Simulation summary

According to r2SCAN meta-GGA, Sc$_4$CTe$_2$Se (space group P2/m) has an electric field gradient V$_{zz}$ at C of -0.67 ×10²¹ V/m², an asymmetry parameter of the electric field gradient at C of 0.19, an electric field gradient V$_{zz}$ at Se of 4.49 ×10²¹ V/m² and an asymmetry parameter of the electric field gradient at Se of 0.86.
At the r2SCAN+rVV10 level, elpasolite Cs$_2$NaLuCl$_6$ (space group Fm$\bar{3}$m) shows an E$_f$ of -2.52 eV/atom. Experiment gives it a formation enthalpy of -2390 kJ/mol (ideal cryolite (elpasolite), cubic, single crystal, 298 K, solution calorimetry with thermochemical cycle).
According to r2SCAN meta-GGA, La5Ir3Al2 (space group I213) has a volume per atom of 25.2 Å³ per atom.
At the r2SCAN meta-GGA level, Y2FeCo2 (space group Immm) shows an unsigned quadrupole coupling constant (QCC) of Co of 47.3 MHz and a highest nuclear quadrupole resonance frequency of cobalt of 10.1 MHz.
According to r2SCAN+rVV10, silver gold telluride (Ag$_5$Au$_2$Te$_4$) (space group C2/m) has a CIELAB lightness L* of 67, a colour parameter a* of -1, a b* of 0.00 and a C* (CIELAB color) of 1.
At the r2SCAN meta-GGA level, the Sc-Pd-Ag compound ScPd$_5$Ag$_2$ (space group I4/mmm) shows a volume-normalized absorption cross section of a small nanosphere in water (400–700 nm) of 14 μm²/μm³ and a volume-normalized absorption cross section of a small nanosphere in water (700–1350 nm) of 4.7 μm²/μm³.
According to r2SCAN+U, Ca3Mn2WO9 (space group P21/c) has a VBM offset between the two spin channels of 1.65 eV and an E$_{CBM}$(opposite spin) − E$_{CBM}$ of 1.68 eV.
At the r2SCAN shifted to the HSE06 gap level, zirconium titanium tin oxide (Zr$_2$TiSnO$_8$) (space group P2) shows a long-wavelength limit of the optical refractive index n$_∞$ of 2.11, a high-frequency dielectric constant of 4.46, an optical constant n at 589 nm of 2.16, an optical birefringence (λ → ∞) of 0.086, a double refraction for 589 nm light of 0.095 and a ν$_d$ of 31.
At the r2SCAN meta-GGA level, the Sr-Ag-In compound SrAg$_3$In (space group Cm) shows a mean net atomic charge of Sr from Bader analysis of 1.42 e, a mean net atomic charge of Ag from Bader analysis of -0.47 e and a mean net atomic charge of In from Bader analysis of -0.01 e.
At the r2SCAN meta-GGA level, zirconium rhodium silicide (Zr$_4$RhSi) (space group P4/mcc) shows an orbital-resolved DOS at E$_F$ for Zr 4d (eV⁻¹ per Zr atom) of 1.03, an orbital-resolved DOS at E$_F$ for Rh 4d (eV⁻¹ per Rh atom) of 0.31 and an orbital-resolved DOS at E$_F$ for Si 3p (eV⁻¹ per Si atom) of 0.17.
According to r2SCAN meta-GGA, the Ca-La-Cu-Ga compound CaLaCuGa (space group F$\bar{4}$3m) has a mean Bader atomic volume of calcium of 14.7 Å^3, a mean Bader atomic volume of lanthanum of 24.9 Å^3, a mean Bader atomic volume of copper of 26.7 Å^3 and a mean Bader atomic volume of gallium of 32.0 Å^3.
According to r2SCAN meta-GGA, the Co-Ni compound Co$_4$Ni$_5$ (space group I4/m) has a density of states at the Fermi energy of 0.94 per eV per atom.
According to r2SCAN meta-GGA, VZn5 (space group Cmmm) has an elastic modulus c$_{44}$ of 74.6 GPa, an elastic modulus c$_{55}$ of 58.0 GPa and an elastic modulus c$_{66}$ of 83.0 GPa.
According to r2SCAN meta-GGA, GeAs$_2$O$_4$ (space group P2$_1$/c) has a germanium 4s occupation number per atom of 1.6, a centre of gravity of the occupied Ge 4s states with respect to the top of the valence band of -4.66 eV, a germanium 4p occupation number per atom of 1.2, a centre of gravity of the occupied Ge 4p states with respect to the top of the valence band of -3.38 eV, an arsenic 4s occupation number per atom of 1.4 and a centre of gravity of the occupied As 4s states with respect to the top of the valence band of -7.72 eV.
According to r2SCAN+U+rVV10, In2CrBr8 (space group C2/m) has a closest In–Br contact distance of 2.47 Å and a closest Cr–Br contact distance of 2.58 Å.
According to r2SCAN meta-GGA, Zr$_4$N$_3$S (space group P6$_3$/mmc) has an elastic shear modulus of 131 GPa, an elastic modulus (E) of 329 GPa, a Poisson's ratio of 0.25, a volumetric mass density of 6.79 g/cc, an inverse volume compressibility of 219 GPa and a Ranganathan–Ostoja-Starzewski anisotropy index of 0.14.
According to r2SCAN meta-GGA, Ta2CoRh (space group P4/mmm) has a Fermi-level DOS including spin-orbit effects of 0.61 per eV per atom and a cohesive energy with SOC of 6.53 eV/atom.
According to r2SCAN meta-GGA, Cs$_2$KAsO$_4$ (space group P2$_1$/m) has an electron effective mass m$_n$* (density of states) of 0.43 mₑ, an effective DOS N$_c$ (T = 300 K) of 7.1e+18 cm⁻³, a gap to the next-higher conduction band of 1.46 eV, a hole effective mass m$_h$* of 18 mₑ, a m*$_{DOS}$,h of 21 mₑ and an effective density of states at the valence band edge at 300 K of 2.5e+21 cm⁻³.
At the r2SCAN meta-GGA level, LaBiO$_2$Te (space group I4mm) shows an elastic shear modulus of 17.3 GPa, an elastic modulus (E) of 48.0 GPa, a Poisson's ratio of 0.39, a volumetric mass density of 7.90 g/cc, an inverse volume compressibility of 69.7 GPa and a Ranganathan–Ostoja-Starzewski anisotropy index of 22.
According to r2SCAN+rVV10, SiTe (space group P-3m1) has a maximum ρλ over the transport axes of 346 ×10⁻¹⁶ Ω m².
At the r2SCAN meta-GGA level, ytterbium copper arsenide (YbCuAs$_2$) (space group P4/nmm) shows an unscreened plasma frequency of 3.10 eV, an rms Fermi velocity ⟨v_F²⟩^(1/2) of 2.93 ×10⁵ m/s, an electrical resistivity times electron MFP of 16.8 ×10⁻¹⁶ Ω m², a ħω_p,min of 2.01 eV, a largest principal plasma frequency of 3.52 eV and a figure of merit ρλ along the optimal transport axis of 13.5 ×10⁻¹⁶ Ω m².
At the r2SCAN meta-GGA level, CsSr(N$_3$)$_3$ (space group C2/c) shows a m$_e$* (7° from [10$\bar{1}$]) of 1.1 mₑ, an electron m* (∥ b) of 2.5 mₑ and a m$_e$* (6° from [101]) of 4.4 mₑ.
According to r2SCAN meta-GGA, the Ta-Ni-Pd compound TaNi$_3$Pd$_2$ (space group Cmmm) has a reflectance at 450 nm of 62 %, a reflectance at 550 nm of 60 %, a reflectance at 633 nm of 62 % and a reflectance at 650 nm of 64 %.
At the r2SCAN meta-GGA level, RbTlGeO$_2$S (space group P$\bar{1}$) shows an electron effective mass of 2.00 mₑ.